DFT results

B2 AuZn (Pm-3m)
functional: DFT-LDA
DOS near E$_F$ (about ±0.4 eV): 0.240 states/eV per atom

SnSiGe$_2$ (I$\bar{4}$2d, #122), -1% uniaxial deformation along [001]
functional: GFN1-xTB (tight binding)
lowest zone-center optical phonon frequency (negative if imaginary): 38.76 cm^-1

K$_2$TaNbO$_6$ (P4mm, #99), under biaxial strain of +1% in the (001) plane
functional: vdW-DF-C09
remark: doubtful
electron band mass: 0.39 mₑ

CdZnTe2 (R3m), +1% uniaxial strain along [11-20]
functional: GLLB-SC
m$_h$* (harmonic average over directions): 0.193 mₑ

Zn2LaTaN4 (I-4m2), at 6 GPa
functional: DFT (PBEsol)
cell length a: 4.322 Å
length of lattice vector c: 10.62 Å
ρ$_{calc}$: 8.482 g/cm³
mean nearest-neighbor separation: 2.137 Å
average distance from the Zn site to its 4 nearest neighbors: 2.204 Å

KScCo$_2$O$_6$ (P4/mmm, #123)
functional: DFT (PBEsol)
average volume per atom: 10 Å3/atom

CaIn$_2$ZrO$_6$ (R32, #155)
functional: r2SCAN meta-GGA
ρ$_{calc}$: 5.809 g/cm³
mean nearest-neighbor separation: 2.070 Å
cell length a: 5.726 Å
length of lattice vector c: 13.80 Å
average distance from the Ca site to its 3 nearest neighbors: 2.224 Å

Al$_2$Ga$_2$P$_3$As (Pm, #6), at 1 gigapascals
functional: DFT (PBEsol)
cell length a: 6.370 Å
lattice parameter b: 3.870 Å
length of lattice vector c: 6.697 Å
ρ$_{calc}$: 3.634 g/cm³
mean nearest-neighbor separation: 2.362 Å
minimum first-shell coordination distance d$_{min}$ of Ga: 2.355 Å

MnFe3Ni4 (I4/mmm), +1% uniaxial strain along [001]
functional: DFT (PBE)
cell length a: 5.055 Å
length of lattice vector c: 7.181 Å
ρ$_{calc}$: 8.277 g/cm³
mean nearest-neighbor separation: 2.527 Å
minimum first-shell coordination distance d$_{min}$ of Mn: 2.527 Å
d$_{max}$ from Mn to its first coordination shell: 2.533 Å

KMg7 (P-6m2)
functional: r2SCAN meta-GGA
average volume per atom: 26 Å3/atom

Fe$_2$In (Cmmm, #65)
functional: DFT (PBEsol)
remark: not the ground state
magnetic moment: 0.0 μ_B/atom

K2MnF4 (I4/mmm), +1% biaxial strain in the (001) plane, other dimensions held
functional: SevenNet-l3i5+D3(BJ) (machine-learned potential)
strain energy: 1.050 meV atom⁻¹
average in-plane normal stress (+ tensile, − compressive): 0.962 GPa

Na2TiMoO6 (R3, no. 146)
functional: DFT (PBE)
remark: doubtful: it includes the strain energy of another functional's geometry
heat of formation: -2.3 eV/atom

BiPd (Cmc2$_1$, #36)
functional: r2SCAN meta-GGA
heat of formation: -0.3 eV/atom

Al$_2$AsSb (R3m, #160), under biaxial strain of -1.5% in the (0001) plane
functional: PBE+D3(BJ)
strain energy: 5.193 meV atom⁻¹
average in-plane normal stress (+ tensile, − compressive): -2.093 GPa

TaNb$_2$VO$_{10}$ (P$\bar{4}$, #81)
functional: DFT (PBEsol)
remark: doubtful
electron band mass: 1.05 mₑ

YFe$_2$CoH$_6$ (Amm2, #38), fixed YV$_2$CoH$_6$ cell
functional: DFT-LDA
magnetic moment: 0.4 μ_B/atom

MgGeC2N4 (C2/m)
functional: PET-OMAD-S (machine-learned potential)
heat of formation: -0.2 eV/atom

TiSnSe4 (I-4m2)
functional: MACE-MPA-0 (machine-learned potential)
remark: without LO-TO splitting
highest Γ-point phonon frequency: 206 cm^-1

HfWCN (R3m, #160), at 15 gigapascals
functional: DFT (PBEsol)
DOS near E$_F$ (about ±0.2 eV): 0.295 states/eV per atom
mean Fermi velocity ⟨v$_F$⟩: 6.805 10⁵ m/s

tetragonal perovskite barium titanate
functional: rigid-ion Morse (force field)
remark: doubtful
lowest zone-center optical phonon frequency (negative if imaginary): 191.7 cm^-1

In$_6$AlSb$_7$ (R3, #146), under biaxial strain of -3.6% in the (0001) plane
functional: PW91
calculated bandgap energy: 0.0 eV

L10 iron palladium, ↑↓↑↓ spin stacking of (110) planes
functional: DFT (PBEsol)
highest spin moment of any atom: 2.743 μ_B
energy relative to the ferromagnetically initialized state: 309.3 meV per Fe atom
experimental value: FePd (P4/mmm): ordered moment = 3.01 μB (for Fe, extrapolated from room temperature to 0 K, by neutron diffraction)

Y$_2$Sc$_3$N$_5$ (C2/m, #12), -1.6% uniaxial deformation along [100]
functional: DFT (PBEsol)
average volume per atom: 12 Å3/atom

NiAs-type aluminum phosphide
functional: DFT (PBEsol)
cell length a: 3.570 Å
length of lattice vector c: 5.758 Å
ρ$_{calc}$: 3.028 g/cm³
mean nearest-neighbor separation: 2.514 Å
minimum first-shell coordination distance d$_{min}$ of P: 2.514 Å
d$_{max}$ from P to its first coordination shell: 2.514 Å
experimental value: AlP (cubic, F-43m): density = 2.4 g/cm³ (300 K)

Zr3CN2 (Immm)
functional: r2SCAN meta-GGA
DOS near E$_F$ (about ±0.2 eV): 0.276 states/eV per atom

MgZnO$_2$ (R3m, #160), under biaxial strain of +1% in the (0001) plane
functional: DFT (PBE)
lowest zone-center optical phonon frequency (negative if imaginary): 123.0 cm^-1
mean electronic dielectric constant ε$_∞$: 3.864

Li$_2$CdZnP$_2$ (R3m, #160), under biaxial strain of -1% in the (0001) plane
functional: DFT (PBEsol)
strain energy: 1.633 meV atom⁻¹
average in-plane normal stress (+ tensile, − compressive): -1.495 GPa

Mg$_2$Cd$_2$Se$_3$Te (P3m1, #156)
functional: TASK
electron band mass: 0.22 mₑ

WTaS$_2$Se$_2$ (Pm, #6)
functional: r2SCAN+D3(BJ)
average distance from the Ta site to its 6 nearest neighbors: 2.512 Å

Cu$_5$CoSn$_2$ (Pmm2, #25)
functional: DFT (PBE)
density of states at the Fermi level: 0.560 states/eV per atom

CsCl-type nickel monoaluminide, +3.6% uniaxial deformation along [001]
functional: DFT (PBE)
average volume per atom: 12 Å3/atom
experimental value: unstrained NiAl (Pm-3m): volume = 11.96 Å³/atom (diffraction)